Computed values

HSE06 predicts that AlB$_5$P$_5$As in Pm (+2% uniaxial strain parallel to [010]) has a calculated E$_g$ of 0.82 eV.

HSE06 predicts that ordered In$_{0.5}$Ga$_{0.5}$As$_{0.75}$Sb$_{0.25}$ in Cmm2 has a calculated E$_g$ of 0.30 eV.

r2SCAN gives CaCu2S2 in P-3m1 a calculated E$_g$ of 1.62 eV.

PBEsol gives γ-CsPbI3 in Pnma (-2.4% uniaxial strain along [100], other dimensions held) a calculated E$_g$ of 2.36 eV.

HSE06 predicts that SnPb$_5$SiO$_8$ in Imm2 has a calculated E$_g$ of 2.67 eV.

HSE12 predicts that Pt2AuCu5 in I4/mmm has a calculated E$_g$ of 0.00 eV.

HSE06 gives FeRuIr$_6$ in Cmmm (remark: not the ground state) a calculated E$_g$ of 0.00 eV.

HSE06+D3(BJ) gives PtNiSe$_4$ in P2/m a calculated E$_g$ of 0.00 eV.

r2SCAN gives BaNb2O6 in Pbam a calculated E$_g$ of 3.09 eV. Measurements on BaNb2O6 (C2221) find a band gap of 3.77 eV (powder, diffuse reflectance).

HSE06 predicts that MgAg2Sn in P4/mmm has a calculated E$_g$ of 0.00 eV.

HSEsol predicts that AgGaSe2O8 in C2/m (-1% biaxial strain in the (001) plane) has a calculated E$_g$ of 3.25 eV.

RS-DDH gives AgF2H in P63/mmc (+3% shear strain between [1-100] and [0001]) a calculated E$_g$ of 6.16 eV.